Calculated properties

* YNbO4 (I41/amd): PET-MAD-S 1.6 (machine-learned potential) volume 14.5 Å³/atom; vs experiment: YNbO4 (C2/c): volume = 12.36 Å³/atom (diffraction)
* Ni2PdSi2 (P4/mbm): PBEsol volume 11.8 Å³/atom
* 2H-CuAlO2, (11-20)-plane biaxial strain: +2%: PET-OMat-S (machine-learned potential) volume 10.5 Å³/atom; vs experiment: unstrained CuAlO2 (P63/mmc): volume = 9.99 Å³/atom (diffraction)
* CdMgSe2 (Pmc21): LDA volume 26.1 Å³/atom
* ZrScAg8 (P4/m): MS0 volume 17.5 Å³/atom
* SnGePb4 (P3m1): LDA volume 35.3 Å³/atom
* CaCu5-type SrPt5, (10-10)-plane biaxial strain: -1.2%: HSE06 volume 18.3 Å³/atom; vs experiment: unstrained SrPt5 (P6/mmm): volume = 18.35 Å³/atom (diffraction)
* BaSrV2O7 (C2): vdW-DF-C09 volume 16.6 Å³/atom
* SbTe2 (C2/m): r2SCAN volume 33.3 Å³/atom
* MgCdSi2P4 (I-4): HSEsol volume 20.6 Å³/atom
* SrCuAgGeS3Se (P1): HISS (remark: doubtful: this method may have relaxed the cell to another structure than the given one) volume 22.3 Å³/atom
* cubic BaTiO3 (Pm-3m): HSE06 volume 12.6 Å³/atom; vs experiment: volume = 12.87 Å³/atom (diffraction)